NaAuC2 (P4/mmm): theory against experiment

Highest zone-center phonon (calculated without LO-TO splitting). Calculations give 2002 cm⁻¹ with PBEsol. Experiment gives 1997 cm⁻¹ (powder, Raman).